Computed values

## Cd$_{3}$SeTe$_{2}$ (space group Imm2)
DFT (LDA) results
remark: without LO-TO splitting
highest-frequency Γ mode without LO–TO splitting: 196 cm^-1

## Ga$_{5}$PSb$_{4}$ (space group P4/mmm)
DFT (LDA) results
cell volume per atom: 20.5 Å^3/atom

## Al$_{3}$P$_{2}$As (space group P3m1)
DFT-PBEsol results
elastic stiffness c13: 43.68 GPa
elastic stiffness c33: 157.6 GPa
elastic stiffness c44: 38.34 GPa

## TaInF$_{5}$ (space group Immm)
PBE+D3(BJ) results
remark: doubtful
N(E) within ~0.2 eV of E$_{F}$: 0.555 states/eV per atom

## NiSi2 (space group Fm-3m)
DFT-PBE results
cell volume per atom: 13.4 Å^3/atom
measured: volume 13.17 Å³/atom (diffraction)

## YFeO$_{3}$ (space group R$\bar{3}$c)
MACE-MPA-0 (machine-learned potential) results
elastic stiffness c11: -141.2 GPa
elastic stiffness c12: 607.5 GPa
elastic stiffness c13: 88.18 GPa
elastic stiffness c33: 244.0 GPa
elastic stiffness c44: 54.18 GPa

## In2PSb (space group P-4m2)
DFT-r2SCAN results
cell volume per atom: 30.2 Å^3/atom

## TiMo (space group Cmmm)
DFT-PBEsol results
N(E) within ~0.2 eV of E$_{F}$: 1.164 states/eV per atom
mean Fermi velocity ⟨v$_{F}$⟩: 4.559 10⁵ m/s
G$_{VRH}$: 45.86 GPa
VRH Young's modulus: 127.3 GPa
Poisson's ratio (Voigt–Reuss–Hill average): 0.388
longitudinal wave velocity of the polycrystalline aggregate: 5.687 km/s

## 8H-SiC
HSE06+D4 results
theoretical min. direct gap: 3.856 eV
measured: SiC (cubic, F-43m): smallest direct gap 6.0 eV (300 K)

## ScInN$_{2}$ (space group P4/mmm)
PET-OMAD-S (machine-learned potential) results
lowest q = 0 optical phonon frequency ν$_{opt}$ (minus sign if imaginary): 155.1 cm^-1

## CaMg$_{2}$Sb$_{2}$ (space group P$\bar{3}$m1), -1.2% uniaxial strain along [1-100]
DFT-PBE results
cell parameter a: 4.651 Å
lattice constant c: 7.603 Å
mass per unit volume: 3.843 g cm⁻³
average nearest-neighbour interatomic distance: 2.935 Å
minimum first-shell coordination distance d$_{min}$ of Sb: 2.854 Å
longest Sb–X distance (X = first-shell neighbor): 3.280 Å
measured: unstrained CaMg2Sb2 (Al2CaSi2 type, P-3m1): a = 4.66, c = 7.58 Å (X-ray diffraction), density 3.95 g/cm³ (direct density measurement)

## Sn3P4 (space group P63/m)
DFT-r2SCAN results
formation energy: 0.24 eV atom⁻¹

## MgW (space group Cmmm), -2% biaxial strain in the (010) plane
DFT-PBEsol results
cell parameter a: 3.288 Å
unit-cell edge length b: 4.274 Å
lattice constant c: 4.604 Å
mass per unit volume: 10.69 g cm⁻³
average nearest-neighbour interatomic distance: 2.696 Å
minimum first-shell coordination distance d$_{min}$ of Mg: 2.696 Å

## Be (space group P6$_{3}$/mmc)
DFT-PBEsol results
N(E) within ~0.2 eV of E$_{F}$: 0.067 states/eV per atom

## D022 Pd3Ta (space group I4/mmm)
DFT-PBEsol results
remark: without LO-TO splitting
highest-frequency Γ mode without LO–TO splitting: 218 cm^-1

## MoSeTe (space group P$\bar{6}$m2)
rev-vdW-DF2 results
elastic stiffness c33: 49.46 GPa
elastic stiffness c44: 18.78 GPa

## Cu2NiSnS4 (space group I-42m)
DFT-PBE results
total magnetic moment per atom: 0.12 μB per atom

## TaCrP$_{8}$ (space group C2), -2% biaxial strain in the (001) plane
DFT-r2SCAN results
N(E) within ~0.2 eV of E$_{F}$: 0.233 states/eV per atom

## VW$_{3}$Ge$_{2}$Si$_{6}$ (space group Cm), +2% biaxial strain in the (100) plane
DFT-r2SCAN results
N(E) within ~0.4 eV of E$_{F}$: 0.253 states/eV per atom

## SbNi2AlO6 (space group R3)
DFT-PBE results
maximum atom-resolved spin moment: 1.474 μB

## Nb$_{2}$S$_{3}$Se (space group P3m1)
PBE+D3(BJ) results
formation energy: -1.09 eV atom⁻¹

## InTaCl$_{8}$ (space group P2)
PBE+D3(BJ) results
mass per unit volume: 3.456 g cm⁻³
average nearest-neighbour interatomic distance: 2.344 Å
cell parameter a: 5.907 Å
unit-cell edge length b: 7.829 Å
lattice constant c: 6.093 Å
lattice angle β of the conventional cell: 98.90 °

## SiSn (space group Cm), -0.75% uniaxial strain along [010]
SevenNet-0 (machine-learned potential) results
E(ε) − E(0): 0.175 meV atom⁻¹
uniaxial tensile stress (negative in compression): -0.272 GPa

## AuInSe$_{2}$ (space group P3m1)
optB88-vdW results
remark: doubtful
mean Fermi velocity ⟨v$_{F}$⟩: 3.669 10⁵ m/s

## NbW3CN3 (space group Cm)
DFT-PBE results
N(E) within ~0.2 eV of E$_{F}$: 0.512 states/eV per atom

## Li$_{2}$Ag$_{4}$ZnPb (space group R$\bar{3}$m), -1.2% biaxial strain in the (0001) plane
PET-OMat-S (machine-learned potential) results
E(ε) − E(0): 1.706 meV atom⁻¹
average in-plane stress (σ$_{xx}$ + σ$_{yy}$)/2 (tensile > 0): -1.274 GPa

## SnGe (space group Pmm2), -3% uniaxial strain along [010]
DFT-PBE results
theoretical energy gap: 0.00 eV

## In$_{3}$O$_{4}$ (space group Fd$\bar{3}$m)
DFT-PBEsol results
N(E) within ~0.4 eV of E$_{F}$: 0.187 states/eV per atom

## Ag$_{2}$ZnSnS$_{4}$ (space group I$\bar{4}$2m)
DFT-r2SCAN results
theoretical energy gap: 0.67 eV

## Al$_{2}$Ga$_{2}$P$_{3}$As (space group Pm), -1.6% uniaxial strain along [100]
DFT-PBEsol results
longest Ga–X distance (X = first-shell neighbor): 2.426 Å
average Poisson strain: 0.320 %

## LiI (space group Fm$\bar{3}$m)
GW (G0W0 from PBE) results
theoretical energy gap: 6.14 eV
measured: optical gap 5.94 eV (lowest exciton peak)

## Si
DFT (LDA) results
G$_{VRH}$: 62.93 GPa
VRH Young's modulus: 154.9 GPa
elastic stiffness c11: 159.8 GPa
elastic stiffness c12: 63.96 GPa
elastic stiffness c44: 75.50 GPa
measured: shear modulus 63.7 GPa (300 K, sqrt(C44(C11-C12)/2) from single-crystal constants), Young's modulus 170 GPa (single crystal, LSI chip), C11 165.8 GPa (diamond cubic, single crystal, 298 K, p-type, 410 ohm cm), C12 63.9 GPa (cubic, single crystal, 298 K), C44 79 GPa (diamond, single crystal, 298 K, p-type, 160 ohm cm, Debye-Sears effect)